DFT results

## Ta3VSe10 in Amm2, no. 38, at 1.5 GPa
r²SCAN results
unit-cell parameter a: 8.538 Å
unit-cell parameter b: 8.579 Å
lattice parameter c: 11.71 Å
calculated density: 5.358 g/cm^3
mean nearest-neighbor separation: 2.356 Å
shortest Se–neighbor distance in the first coordination shell: 2.266 Å

## Ho6Tb2Fe5C12 in C2/m, no. 12
PBE results
unit-cell parameter a: 27.70 Å
unit-cell parameter b: 3.547 Å
lattice parameter c: 7.184 Å
conventional-cell β: 91.30 degrees

## Bi-IV in Cmce, -1.6% biaxial strain in the (001) plane
PBEsol results
unit-cell parameter a: 11.16 Å
unit-cell parameter b: 6.557 Å
lattice parameter c: 6.637 Å
calculated density: 11.43 g/cm^3
mean nearest-neighbor separation: 3.296 Å
shortest Bi–neighbor distance in the first coordination shell: 3.239 Å
experiment: Bi (Cmce): a = 4.53, c = 4.87 Å (film, 1 layer, 295 K, STM, on the paper's own axes); unstrained Bi (R-3m): density 9.78 g/cm³

## Ti3Cr3S in Cm, +0.8% biaxial strain in the (010) plane
LDA results
unit-cell parameter a: 4.883 Å
unit-cell parameter b: 7.577 Å
lattice parameter c: 5.034 Å
calculated density: 5.922 g/cm^3
mean nearest-neighbor separation: 2.283 Å
shortest Ti–neighbor distance in the first coordination shell: 2.373 Å